DFT results

[WC] Ir3Cr [Pm-3m, cubic]: magnetization M = 0.30 μB per atom
[LDA] CaSb4 [P21/c, monoclinic]: electron effective mass m* = 0.42 mₑ
[PBEsol] HfLaNO2 [Pmma, orthorhombic], at a pressure of 5 GPa: hole conductivity effective mass (directional harmonic mean) = 0.572 mₑ
[LC-ωPBE] HgLiTlTe2 [I-4m2, tetragonal]: cell volume per atom = 29.4 Å³ per atom
[HSE06] hexagonal Hg2NBr: computed VBM–CBM gap = 2.06 eV
[HSE06+D3(BJ)] C10H12Cl2AgN4O2 [P-1, triclinic], at a pressure of 6 GPa (remark: doubtful: the average over energy may be far from the value at the Fermi level itself, and can even change the other way): N(E) within ~0.4 eV of EF = 0.073 states/eV per atom
[HSE06] TaRbP2O8 [C2/m, monoclinic], ε = +1.5% along [001], all other strain components zero: computed smallest direct gap = 5.129 eV
[PBEsol] AlB2-type CrB2 [P6/mmm]: single-crystal elastic constant C12 = 189.4 GPa, single-crystal elastic constant C13 = 220.6 GPa, single-crystal elastic constant C33 = 246.3 GPa, single-crystal elastic constant C44 = 185.3 GPa, highest spin moment of any atom = 0.457 μB, Hill-averaged Poisson ratio = 0.270 [experimental value: C12 = 117.3 GPa (single crystal, 300 K, rectangular parallelepiped resonance), C13 = 119.7 GPa (single crystal, 300 K, rectangular parallelepiped resonance), C33 = 343.3 GPa (single crystal, 300 K, rectangular parallelepiped resonance), C44 = 143.1 GPa (single crystal, 300 K, rectangular parallelepiped resonance), ordered moment = 0.5 μB (hexagonal C32 (AlB2-type), single crystal, for Cr, neutron scattering), Poisson's ratio = 0.207 (300 K, Hill average of measured elastic constants)]
[r²SCAN] Ni3ZrSi2 [C2/m, monoclinic]: lattice parameter a = 14.91 angstrom, lattice parameter b = 3.676 angstrom, lattice constant c = 8.989 angstrom, ρ = 6.895 g/cc, average distance from each atom to its closest neighbor = 2.327 angstrom, interaxial angle β in the conventional cell = 108.4 deg
[HSE06] Nb3AlN2 [P63/mmc], -2% biaxial strain in the (0001) plane: N(E) within ~0.4 eV of EF = 0.519 states/eV per atom, energy relative to the unstrained structure = 10.67 meV per atom, ⟨σ∥⟩ (tension positive) = -0.676 GPa
[PBEsol] AuCeOS [Cmme, orthorhombic], applied [010]–[001] shear of +1.8%: degree of spin polarisation around EF = 77.44 %, highest spin moment of any atom = 0.726 μB, energy relative to the unstrained structure = 0.236 meV per atom, shear component of the stress tensor = 0.218 GPa
[r²SCAN] Sc4In3N7 [I4/mmm], at 3 GPa: cell volume per atom = 11.8 Å³ per atom
[PBEsol+DMFT] MoTa4Hf [Amm2, orthorhombic]: highest long-lived on-site d-electron moment in the paramagnetic (PM) phase = 0.125 μB, max. instantaneous d moment = 1.734 μB, m*/m_band = 1.014
[PBEsol] RhCuAl2 [P4/mmm]: cell volume per atom = 13.0 Å³ per atom
[HSE06] monoclinic TaBiBa2O6, (010) biaxial strain, ε = -1.5%: lattice parameter a = 10.28 angstrom, lattice parameter b = 6.114 angstrom, lattice constant c = 6.002 angstrom, ρ = 8.197 g/cc, average distance from each atom to its closest neighbor = 2.147 angstrom, d_min(Ba–first shell) = 2.637 angstrom
[MACE-MPA-0 (machine-learned potential)] Ga4N2PAs [Cm, monoclinic]: cell volume per atom = 16.7 Å³ per atom
[PBEsol] Al2Ga4N3AsP2 [R3, rhombohedral]: cell volume per atom = 15.5 Å³ per atom
[SCAN+rVV10] AlSnIr2Fe2Ti2 [P-4m2, tetragonal], ε_[110] = -3%, uniaxial: N(E) within ~0.2 eV of EF = 0.215 states/eV per atom, degree of spin polarisation around EF = 90.18 %, highest spin moment of any atom = 0.884 μB
[HSE06+D3] ordered GaTe0.25Se0.75 [R3m, rhombohedral]: ρ = 5.038 g/cc, average distance from each atom to its closest neighbor = 2.477 angstrom, lattice parameter a = 7.679 angstrom, lattice constant c = 24.92 angstrom
[PBEsol] AuLaO3 [Pm-3m, cubic]: heat of formation = -1.49 eV per atom
[r²SCAN] TaAsS [Immm, orthorhombic]: ρ = 9.070 g/cc, average distance from each atom to its closest neighbor = 2.537 angstrom, lattice parameter a = 3.560 angstrom, lattice parameter b = 5.024 angstrom, lattice constant c = 11.79 angstrom, average S-site bond length (4 nearest neighbors) = 2.647 angstrom
[LDA] AlCo3Mo2 [P63/mmc, hexagonal]: computed VBM–CBM gap = 0.00 eV
[rVV10] ordered PbNb0.5Ta0.5O3 [P4/mmm, tetragonal], at a pressure of 4 GPa: N(E) within ~0.2 eV of EF = 0.425 states/eV per atom
[r²SCAN] W4Mn8TiTa3 [Pm-3m, cubic]: N(E) within ~0.4 eV of EF = 0.617 states/eV per atom